Calculated properties

Zr4S5Se3 (Pm) / PBE+D3(BJ) / effective mass of electrons: 0.58 m_0
ordered AlAs₀.₈Sb₀.₂ (R3m), [0001] axis strained uniaxially by +1.6% / GGA-PBEsol / effective mass of electrons: 0.32 m_0
MgZn2Te3 (Imm2) / GGA-PBEsol / effective mass of electrons: 0.11 m_0
NaGaF4 (I-4m2) / revPBE / effective mass of electrons: 0.67 m_0
Hf3SnS8 (P-3m1) / GLLB-SC / effective mass of electrons: 0.57 m_0
ordered Hf₀.₂₅Zr₀.₇₅O₂ (Pmm2) / RPBE / effective mass of electrons: 0.83 m_0
RbPbI2Br (P4/mmm) / SCAN / effective mass of electrons: 0.17 m_0
Na₃BN₂ (P2₁/c), (100) plane strained biaxially by +1.6% / revTPSS / effective mass of electrons: 0.44 m_0
rubidium hydroxide (P2₁/m), (010) plane strained biaxially by +0.75% / r²SCAN / effective mass of electrons: 0.44 m_0
lead zirconate (P4mm), (100) plane strained biaxially by +3.6% / GGA-PBE / effective mass of electrons: 0.34 m_0
Sc₂InN₃ (P3̄m1) / WC / effective mass of electrons: 0.52 m_0
MgPb2S2Se (Imm2) / GLLB-SC / effective mass of electrons: 0.27 m_0
alpha-PbO2-type titanium dioxide, (100) plane strained biaxially by +2% / DFT-LDA / effective mass of electrons: 1.79 m_0 [experiment: unstrained TiO2 (anatase, I41/amd): electron mass = 1 m_e (smallest effective mass, slightly oxygen-deficient)]
hexagonal lanthanum oxide (P3̄m1) / GGA-PBEsol (remark: doubtful) / effective mass of electrons: 1.29 m_0
gallium arsenide / mBJ / effective mass of electrons: 0.07 m_0 [experiment: electron mass = 0.067 m_e (zinc blende, literature value)]
ilmenite CdSnO3 (R-3) / GGA-PBEsol / effective mass of electrons: 0.16 m_0
K₂CuAs (Cmcm), (001) plane strained biaxially by -2.25% / GGA-PBEsol / effective mass of electrons: 0.28 m_0
NaCuO (I4/mmm), (001) plane strained biaxially by +1% / DFT-LDA / effective mass of electrons: 0.59 m_0
ordered AlP₀.₅As₀.₂₅Sb₀.₂₅ (Cm), +3% axial strain along [010] at fixed cross-section / PBE+D3 (remark: doubtful) / effective mass of electrons: 0.16 m_0
ZrWO₅ (Pm), (001) plane strained biaxially by +2% / rev-vdW-DF2 / effective mass of electrons: 0.71 m_0
ordered In₀.₇₅Ga₀.₂₅Te₀.₅S₀.₅ (P3m1), (0001) plane strained biaxially by +1.5% / r²SCAN / effective mass of electrons: 0.14 m_0
ordered Al₀.₂₅In₀.₇₅P (P4̄3m) / r²SCAN / effective mass of electrons: 0.12 m_0
K₂CaC₂O₆ (R3̄m), (0001) plane strained biaxially by -1% / DFT-LDA / effective mass of electrons: 0.96 m_0
ordered W₀.₅Mo₀.₅Se₁.₇₅Te₀.₂₅ (Cm) / GFN1-xTB (tight binding) (remark: doubtful: it relaxed to a cell whose proportions differ from the given one's by over 8%) / effective mass of electrons: 0.75 m_0
W₃S₄Se₂, ultrathin sheet / GFN1-xTB (tight binding) / effective mass of electrons: 0.42 m_0
yttrium orthoaluminate (Imma) / GGA-PBEsol / effective mass of electrons: 0.78 m_0
Ga2TeSe (P-6m2), -3% biaxial strain in the (0001) plane / DFT-LDA / effective mass of electrons: 0.26 m_0
ordered Ge₀.₂₅Sn₀.₇₅O₂ (P312) / SCAN / effective mass of electrons: 0.46 m_0
Al4PAs3 (Cm) / AM05 (remark: doubtful) / effective mass of electrons: 0.32 m_0
BaPt₂Te₃ (P4₁2₁2) / DFT-LDA / effective mass of electrons: 0.89 m_0
ordered Ga₀.₅Al₀.₅P (R3m) / GGA-PBE / effective mass of electrons: 0.38 m_0
wurtzite boron phosphide (P6₃mc) / WC / effective mass of electrons: 0.34 m_0 [experiment: BP (zincblende, F-43m): electron mass = 0.67 m_e (300 K)]